crystal; space group; system; functional; remark; result; experimental value
r-BN; R3m; -; rev-vdW-DF2; without LO-TO splitting; highest Γ-point phonon frequency 1345 cm^-1; highest zone-centre phonon 1366 cm⁻¹ (rhombohedral, ABC stacking, powder, Raman spectroscopy)
Co2NiAl; P4/mmm; -1% uniaxial strain along [110]; HSE03; -; atomic volume 12 Å3/atom; -
Ga1 In1 N2; No. 115; -; PBEsol on HSE06 bands + spin-orbit coupling; -; "μ_h in the basal plane at 300 K 133.2 cm2/V·s; μ_h (∥ c, 300 K) 108.8 cm2/V·s; average hole drift mobility in the plane of strain at 300 K 121.0 cm2/V·s; hole mobility μ_h normal to the plane of strain at 300 K 133.2 cm2/V·s"; -
Mn1 Te4 Ti1; No. 164; applied [11-20]–[0001] shear of +1.5%; r2SCAN+rVV10; -; "mean distance to the closest neighbouring atom 2.730 Å; shortest Ti nearest-neighbour distance 2.772 Å; longest Ti bond length in the first coordination shell 2.776 Å"; -
Mg2 O8 P2 Sr1; No. 148; -; SevenNet-0 (machine-learned potential); -; formation energy per atom -2.7 eV atom⁻¹; -
Hf2Mo; I4/mmm; -; r2SCAN meta-GGA; -; "density ρ 12.66 g/cm³; mean distance to the closest neighbouring atom 2.839 Å; length of lattice vector a 3.378 Å; c-axis length 10.41 Å; average of the 14 shortest interatomic distances from the Hf site 3.174 Å"; -
N2 Sc1 V1; No. 166; -; PET-MAD-S 1.6 (machine-learned potential); -; minimum optical phonon frequency ω_min at the Γ point (imaginary modes negative) 205.8 cm^-1; -
Cs1 F2; No. 139; -; PET-OMat-S (machine-learned potential); "doubtful: it relaxed to a cell whose proportions differ from the given one's by over 8%; without LO-TO splitting"; highest Γ-point phonon frequency 417 cm^-1; -
Hf1 Se6 Ti1 Zr1; No. 149; -; rVV10; -; "Voigt–Reuss–Hill shear modulus 22.00 GPa; Young's modulus E in the Hill approximation 54.78 GPa; highest Gamma-point phonon wavenumber of the calculated cell 240.3 cm^-1; mixing enthalpy with respect to P-31m HfTi2Se6 and P-31m HfZr2Se6 7.336 meV/atom; Voigt-Reuss-Hill Poisson ratio ν_VRH 0.245"; -
Ag1 Sn1 Zr1; No. 216; -; OFR2; -; "density of states within about 0.2 eV of the Fermi energy 0.650 states/eV per atom; mean magnitude of the group velocity on the Fermi surface 4.379 10⁵ m/s"; -
C1 N3 V1 W3; No. 187; -; WC; doubtful: it includes the strain energy of another functional's geometry; formation energy per atom -0.6 eV atom⁻¹; -
tetragonal diplatinum silicide; -; applied [110]–[001] shear of +1.8%; MACE-MPA-0 (machine-learned potential); -; minimum optical phonon frequency ω_min at the Γ point (imaginary modes negative) 149.9 cm^-1; -
magnesium orthosilicate; No. 164; -; GGA-PBEsol; without LO-TO splitting; highest Γ-point phonon frequency 962 cm^-1; Mg2SiO4 (spinel, Fd-3m): highest zone-centre phonon 837 cm⁻¹ (powder, micro-Raman)
zinc-blende GaN; F-43m; +3% uniaxial strain along [111], other dimensions held; DD-PBE0; -; calculated VBM–CBM gap 2.7 eV; unstrained GaN (zincblende, F-43m): band gap 3.3 eV (low temperature)
ZnCd5Se6; P31m; -; r2SCAN meta-GGA; -; "average κ_L at 300 K 5.128 W m⁻¹ K⁻¹; in-plane (⊥ c) lattice thermal conductivity at 300 K 4.949 W m⁻¹ K⁻¹; c-axis component of the lattice thermal conductivity tensor at 300 K 5.487 W m⁻¹ K⁻¹; average lattice thermal conductivity of the isotopically pure crystal at 300 K 5.209 W m⁻¹ K⁻¹"; -
Cd2 S1 Se1; No. 160; under biaxial strain of -1.5% in the (0001) plane; Stillinger-Weber (force field); -; atomic volume 26 Å3/atom; -
Be2 Cd1 S2 Se1; No. 44; under uniaxial strain of -1.6% in the [100] direction; r2SCAN meta-GGA; -; "minimum optical phonon frequency ω_min at the Γ point (imaginary modes negative) 84.80 cm^-1; mean clamped-ion dielectric constant 5.609; orientationally averaged refractive index in the long-wavelength limit 2.368"; -
O6 Os1 Ru1 Sr1; No. 149; -; r2SCAN meta-GGA; -; "density ρ 6.366 g/cm³; mean distance to the closest neighbouring atom 1.986 Å; length of lattice vector a 5.280 Å; c-axis length 5.131 Å; average distance from Ru to its 6 nearest neighbors 1.970 Å"; -
Pb2Si3Ge5; R3m; -; MS2; -; calculated VBM–CBM gap 0.0 eV; -
Co1 Nb1 Ru1 Si2; No. 119; -; HSE06 hybrid DFT; -; calculated VBM–CBM gap 0.0 eV; -
zinc-blende aluminum phosphide; No. 216; applied [110]–[001] shear of +1.5%; r2SCAN+D3(BJ)-ATM; without LO-TO splitting; highest Γ-point phonon frequency 447 cm^-1; unstrained AlP (sphalerite, F-43m): zone-centre TO phonon 439 cm⁻¹ (298 K)
SrYGa; I4/mmm; -; DFT-LDA; -; calculated VBM–CBM gap 0.0 eV; -
Cu1 Ga2 Pd4 Y1; No. 123; -; MS0; doubtful: it includes the strain energy of another functional's geometry; formation energy per atom -0.6 eV atom⁻¹; -
Sr5Te3SSe; Cm; -; HSE06 hybrid DFT; -; "length of lattice vector a 15.26 Å; lattice constant b 4.561 Å; c-axis length 11.24 Å; density ρ 4.546 g/cm³; mean distance to the closest neighbouring atom 3.174 Å; conventional unit-cell parameter β 119.5 °"; -
Ir2 Sc1 Zr1; No. 225; -; WC; -; "density of states within about 0.2 eV of the Fermi energy 0.776 states/eV per atom; mean magnitude of the group velocity on the Fermi surface 4.856 10⁵ m/s"; -
half-Heusler TaIrGe; -; -; HSE06 hybrid DFT; -; formation energy per atom -0.8 eV atom⁻¹; -
Ir1 Mn1 O3; No. 148; -; r2SCAN meta-GGA; not the ground state; atomic volume 11 Å3/atom; -
Mg4TaNbN6; Cm; +1.6% biaxial strain in the (100) plane; r2SCAN meta-GGA; -; "minimum optical phonon frequency ω_min at the Γ point (imaginary modes negative) 153.0 cm^-1; mean clamped-ion dielectric constant 5.060; orientationally averaged refractive index in the long-wavelength limit 2.249"; -
Al1 In4 P3 Sb2; No. 44; -; GGA-PBEsol; -; elastic Debye temperature θ_D 259.4 K; -
Al3 As5 Ga2; No. 119; -; HISS; -; calculated VBM–CBM gap 2.3 eV; -
ZrTi5O2; Imm2; -; r2SCAN+D3(BJ)-ATM; doubtful: the cells may differ in a second way, such as a distortion that only some of them made, so their differences needn't come from the stated change; density of states within about 0.4 eV of the Fermi energy 0.547 states/eV per atom; -
KHCl2; I4/mcm; on the lattice of KHBr2; r2SCAN+D3(BJ); without LO-TO splitting; highest Γ-point phonon frequency 851 cm^-1; -